Benchmark for BaYAgTe3 (Cmcm)

Volume: calculated: DFT (PBE) 32.86 Å³/atom; rMS-RPBEl 33.29 Å³/atom; r2SCAN+SOC 32.79 Å³/atom; optB86b-vdW 31.59 Å³/atom; r2SCAN+rVV10 32.05 Å³/atom; HSE06+D3 30.25 Å³/atom; DFT (r2SCAN) 32.8 Å³/atom; DFT (LDA) 29.95 Å³/atom; HSEsol 31.29 Å³/atom; PET-OMAD-S+D3(BJ) (machine-learned potential) 29.27 Å³/atom; hybrid DFT (HSE06) 32.59 Å³/atom; BLYP 35.43 Å³/atom; PET-OMAD-S (machine-learned potential) 31.09 Å³/atom; DFT (PBEsol) 30.93 Å³/atom | lab: 31.42 Å³/atom (diffraction)